Simulation summary

cubic ZrCaO3 by revPBE → lattice parameter along the a axis 4.159 Å; vs experimental value: a = 4.02 Å (diffraction)
ε-FeSi by rev-vdW-DF2 → lattice parameter along the a axis 4.435 Å; vs experimental value: a = 4.49 Å (cubic)
alpha-CaB4O7 by DFT-LDA → lattice parameter along the a axis 7.686 Å, lattice parameter b 9.770 Å, length of lattice vector c 14.222 Å, interaxial angle β 121.72 degrees
Magnéli phase V4O7 by rev-vdW-DF2 → lattice parameter along the a axis 5.513 Å, lattice parameter b 6.766 Å, length of lattice vector c 7.009 Å, α 64.41 degrees, interaxial angle β 70.68 degrees, angle between the a and b axes 75.20 degrees; vs experimental value: a = 5.504 Å (four-circle X-ray diffraction, on the paper's own axes)
calcium aluminum oxide Ca12Al14O33 (space group I-4) by MS2 → lattice parameter along the a axis 11.998 Å, length of lattice vector c 11.902 Å
L12 AuCu3 (space group Pm-3m) by PBE0 → lattice parameter along the a axis 3.770 Å; vs experimental value: a = 3.75 Å (L1_2)
CsIO3 (space group R3m) by HSEsol → lattice parameter along the a axis 6.532 Å, length of lattice vector c 7.961 Å; vs experimental value: a = 6.605 Å
triclinic WCuO4 by DFT (PBE) → lattice parameter along the a axis 4.886 Å, lattice parameter b 4.929 Å, length of lattice vector c 6.104 Å, α 86.56 degrees, interaxial angle β 78.77 degrees, angle between the a and b axes 85.08 degrees; vs experimental value: a = 4.709, b = 5.845, c = 4.884 Å (triclinic cuproscheelite, powder x-ray diffraction, on the paper's own axes)
thorium sulfide ThS (space group Fm-3m) by r²SCAN0 → lattice parameter along the a axis 5.703 Å; vs experimental value: a = 5.68 Å (rock-salt)
cubic LuH2 by DFT (PBEsol) → lattice parameter along the a axis 4.957 Å; vs experimental value: a = 5.034 Å (fluorite, 298 K)
barium manganese fluoride BaMnF4 (space group Cmc21) by rVV10 → lattice parameter along the a axis 4.283 Å, lattice parameter b 15.060 Å, length of lattice vector c 5.954 Å; vs experimental value: a = 4.22, b = 15.1, c = 6 Å (255 K, diffraction, on the paper's own axes)
yttrium silicide Y5Si3 (space group P63/mcm) by RPBE → lattice parameter along the a axis 8.511 Å, length of lattice vector c 6.446 Å; vs experimental value: a = 8.403, c = 6.303 Å (Mn5Si3 type)